Calculated properties

Calculations on Ba2PbTe3 in P-3m1, trigonal (-1% biaxial strain in the (0001) plane) with TPSS yield a directional harmonic mean hole mass ⟨1/m_h*⟩⁻¹ of 0.575 mₑ.
Calculations on Co4PtCu in Pmm2, orthorhombic with HSE12 (remark: doubtful: the cell isn't fully relaxed) yield an average DOS within approximately ±0.2 eV of the Fermi level of 0.253 states/eV per atom, a DOS spin polarization near E_F of -9.30 % and a maximum local spin moment of 2.459 Bohr magnetons.
Calculations on HfTi3CrC5 in R3m with HSE12s yield a calculated energy gap of 0.00 eV.
Calculations on CsMnFeO6 in P-31m, trigonal with PBEsol (remark: not the ground state) yield an average DOS within approximately ±0.4 eV of the Fermi level of 0.440 states/eV per atom, a DOS spin polarization near E_F of 24.33 % and a maximum local spin moment of 1.564 Bohr magnetons.
Calculations on La6LuSe8 in Fm-3m, cubic with PBEsol yield an E_form of -1.98 eV atom⁻¹.
Calculations on ordered Hg0.5Zn0.5Te in P3m1, trigonal with HSE06 yield an average volume per atom of 32.1 Å^3/atom.
Calculations on YbFe2O4 in R-3m, rhombohedral with SOGGA11 yield an average volume per atom of 12.3 Å^3/atom. When it is measured, the volume is 12.33 Å³/atom (diffraction).
Calculations on In3AlP2As2 in Cmm2 with QSGW yield a calculated energy gap of 1.66 eV.
Calculations on CuMg2GaTe4 in I-42m, tetragonal with r²SCAN yield a directional harmonic mean hole mass ⟨1/m_h*⟩⁻¹ of 0.410 mₑ.
With vdW-DF2, we obtain for TiNAt in Pmmn, orthorhombic (on the lattice of HfNAt) a Hill-averaged shear modulus G_H of 15.95 GPa, a Hill Young's modulus E_H of 36.84 GPa and a Poisson's ratio (Voigt–Reuss–Hill average) of 0.155.
Calculations on Sn6CO2 in P-31m with HISS yield an average volume per atom of 19.9 Å^3/atom.
With PBEsol, we obtain for SnTe in P63/mmc (on the lattice of PbTe) a bulk modulus B of 32 GPa. When unstrained SnTe (NaCl type, Fm-3m) is measured, the bulk modulus is 42 GPa (mean cation polyhedral modulus, equals crystal's by symmetry).
With PBEsol, we obtain for Mo3Co2NiSi3 in P3m1, trigonal an average volume per atom of 14.0 Å^3/atom.
Calculations on BaPt3Cu2 in P6/mmm, hexagonal (+2.4% uniaxial strain along [0001], other dimensions held) with mBEEF yield an average DOS within approximately ±0.2 eV of the Fermi level of 0.443 states/eV per atom.
With r2SCAN+rVV10, we obtain for Pt2Pd3Si4 in P3m1, trigonal (on the lattice of Pt2Ni3Si4) an average DOS within approximately ±0.2 eV of the Fermi level of 0.357 states/eV per atom.
Calculations on Pd2Ge in P63/mmc with PBEsol yield an average DOS within approximately ±0.2 eV of the Fermi level of 0.513 states/eV per atom.
Calculations on Fe2NiZnC in P4/mmm, tetragonal (on the lattice of Fe2NiZnN) with PET-OMat-S (machine-learned potential) yield a bulk modulus B of 164 GPa.
Calculations on Cs2PdF6 in Fm-3m with r²SCAN yield a bulk modulus B of 19 GPa.
With PET-MAD-S 1.6 (machine-learned potential), we obtain for pyrite-type platinum diphosphide a Hill-averaged shear modulus G_H of 110.8 GPa, a Hill Young's modulus E_H of 270.0 GPa, an elastic tensor component C11 of 354.2 GPa, an elastic tensor component C12 of 62.36 GPa, an elastic tensor component C44 of 92.08 GPa and a Poisson's ratio (Voigt–Reuss–Hill average) of 0.218.
Calculations on Ca2GeF8 in C2/m, monoclinic with WC (remark: doubtful: it includes the strain energy of another functional's geometry) yield an E_form of -3.45 eV atom⁻¹.
Calculations on Hf4GaO8 in F-43m, cubic with vdW-DF3-opt2 yield an average DOS within approximately ±0.4 eV of the Fermi level of 0.232 states/eV per atom.
Calculations on B6NP5 in Pmm2, orthorhombic with TASK yield an electron effective mass m* of 0.33 mₑ.
Calculations on WMoSSe3 in Pm (+0.8% uniaxial strain along [010]) with rev-vdW-DF2 (remark: doubtful) yield an electron effective mass m* of 0.68 mₑ.
Calculations on Sr4BaO5 in I4/m with r²SCAN (remark: doubtful) yield a directional harmonic mean hole mass ⟨1/m_h*⟩⁻¹ of 0.920 mₑ.
Calculations on ruthenium triiodide (RuI3) in P-31m, trigonal with rVV10 yield a total magnetic moment per atom of 0.20 Bohr magnetons per atom.
With r2SCAN-L, we obtain for ceria (cerium(IV) oxide) an average volume per atom of 13.5 Å^3/atom. Experimentally, it has a volume of 13.20 Å³/atom (diffraction).
With PET-OMat-S (machine-learned potential), we obtain for Ca4Pd3PtZn2 in C2, monoclinic (remark: without LO-TO splitting) an ω_max(Γ) of 210 1/cm.
With PBEsol, we obtain for Mg2Hg3Se4Te in Imm2 an average volume per atom of 29.1 Å^3/atom.
Calculations on K2SI3Br3 in Fmm2, orthorhombic (+0.8% biaxial strain in the (001) plane) with r²SCAN (remark: doubtful) yield a directional harmonic mean hole mass ⟨1/m_h*⟩⁻¹ of 0.814 mₑ.
Calculations on Bi3TiAl2O9 in P-3m1 with PBEsol yield a calculated energy gap of 0.00 eV.
Calculations on Eu2O2S in P-3m1, trigonal with PBEsol yield a lattice constant a of 3.843 angstrom, a lattice parameter c of 6.639 angstrom, a ρ_calc of 7.195 g cm⁻³ and a mean NN distance of 2.415 angstrom. Measurements on Eu2O2S (P-3m1) find a = 3.869, c = 6.646 Å (powder, XRD pattern fitting) and a density of 7.04 g/cm³ (hexagonal).
With HISS, we obtain for C6H8N2Se2 in P2_1/c, monoclinic (remark: doubtful: the k-mesh, or the interpolation on it, may be too coarse) an electron effective mass m* of 0.46 mₑ.